r²SCAN run on monoclinic CdP4 (cadmium tetraphosphide) [P21/c, no. 14] finished: lattice constant c = 7.669 Å, cell angle β = 99.51 degrees [experimental value: a = 5.27, b = 5.19, c = 7.66 Å (X-ray diffraction, on the paper's own axes)]
PBE run on HoB2 [P6/mmm] finished: lattice constant c = 3.833 Å [experimental value: a = 3.279, c = 3.811 Å (AlB2 type, high-pressure synthesis)]
PBEsol run on Ta5Ge3 [I4/mcm] finished: lattice constant c = 11.963 Å [experimental value: a = 6.6, c = 12.01 Å (α, tetragonal)]
r²SCAN run on hexagonal CRe2 [P63/mmc, no. 194] finished: lattice constant c = 9.841 Å [experimental value: a = 2.842, c = 9.858 Å (powder XRD)]
r²SCAN run on hexagonal BiTeCl (bismuth tellurochloride) [P63mc, no. 186] finished: lattice constant c = 13.107 Å [experimental value: c = 12.39 Å (hexagonal layered BiTeCl, x-ray powder diffraction)]
r²SCAN run on tetragonal Nb5Si3 (pentaniobium trisilicide) [I4/mcm, no. 140] finished: lattice constant c = 11.881 Å [experimental value: a = 10.026, c = 5.071 Å (β, W5Si3 type)]
r²SCAN run on 2-manganese tetraphosphide finished: lattice constant c = 5.847 Å, cell angle α = 107.24 degrees, cell angle β = 115.87 degrees, cell angle γ = 93.72 degrees [experimental value: a = 5.861, b = 5.104, c = 5.836 Å (diffraction, on the paper's own axes)]
r²SCAN run on tetragonal Ag2Sc [I4/mmm, no. 139] finished: lattice constant c = 8.925 Å [experimental value: a = 3.519, c = 8.992 Å (MoSi2 type)]
r²SCAN run on vanadium aluminum carbide MAX phase [P63/mmc, no. 194] finished: lattice constant c = 13.113 Å [experimental value: a = 2.91, c = 13.19 Å (MAX phase)]
PBE run on calcite-type FeBO3 [R-3c] finished: lattice constant c = 14.647 Å [experimental value: a = 4.626, c = 14.496 Å (calcite structure)]
r²SCAN run on rhombohedral antimony telluride [R-3m, no. 166] finished: lattice constant c = 32.358 Å [experimental value: a = 4.25, c = 30.3 Å (tetradymite, 298 K)]
r²SCAN run on rhombohedral In2S5Zn2 [R3m, no. 160] finished: lattice constant c = 45.757 Å [experimental value: a = 3.85, c = 46.27 Å (IIIa, 300 K)]
r²SCAN run on beta-gallium(II) sulfide [P63/mmc, no. 194] finished: lattice constant c = 16.071 Å [experimental value: a = 3.59, c = 15.49 Å (hexagonal, layered)]
r²SCAN run on hexagonal La2O3 [P-3m1] finished: lattice constant c = 6.119 Å [experimental value: a = 3.93, c = 6.12 Å (powder X-ray diffraction)]
r²SCAN run on calcite-type iron carbonate finished: lattice constant c = 15.277 Å [experimental value: a = 4.688, c = 15.372 Å (calcite structure, hexagonal setting, powder X-ray diffraction)]
r²SCAN run on SrIn2O4 [Pnma] finished: lattice constant c = 11.533 Å [experimental value: a = 9.809, b = 3.265, c = 11.449 Å (diffraction, on the paper's own axes)]
r²SCAN run on trigonal BiTeI (bismuth telluroiodide) [P3m1, no. 156] finished: lattice constant c = 7.259 Å [experimental value: a = 4.31, c = 6.83 Å (CdI2 type (C6))]
r²SCAN run on Os [P63/mmc] finished: lattice constant c = 4.317 Å [experimental value: a = 2.73, c = 4.32 Å (hexagonal)]
PBEsol run on pyrophanite (manganese titanate) [R-3, no. 148] finished: lattice constant c = 14.085 Å [experimental value: c = 14.333 Å (ilmenite)]
PBE run on powellite (calcium molybdate) finished: lattice constant c = 11.583 Å [experimental value: a = 5.228, c = 11.438 Å (tetragonal scheelite, powder XRD)]
PBEsol run on brucite magnesium hydroxide finished: lattice constant c = 4.580 Å [experimental value: a = 3.15, c = 4.783 Å (brucite, trigonal, 300 K, synchrotron powder X-ray diffraction)]
PBE run on rhombohedral AgBiP2Se6 [R-3, no. 148] finished: lattice constant c = 45.271 Å [experimental value: a = 6.652, c = 39.615 Å (single crystal, 298 K, single-crystal X-ray diffraction)]
r²SCAN run on AlB2-type tantalum diboride [P6/mmm, no. 191] finished: lattice constant c = 3.307 Å [experimental value: a = 3.098, c = 3.241 Å (AlB2 type)]
PBEsol run on hexagonal Ce3Ga3Ge2O10S3 [P-62c, no. 190] finished: lattice constant c = 7.329 Å